Computed values

- Cd6ZnS7 (R3m): PET-MAD-S 1.6 (machine-learned potential) volume per atom 25 Å³ per atom
- MoZr2C2N (P-3m1): DFT (PBEsol) volume per atom 11 Å³ per atom
- AlTlO2 (P63/mmc): DFT (PBEsol) volume per atom 13 Å³ per atom [experiment: AlTlO2 (R-3m): volume = 14.90 Å³/atom (diffraction)]
- HgPb4S3Se2 (I4mm): rev-vdW-DF2 volume per atom 27 Å³ per atom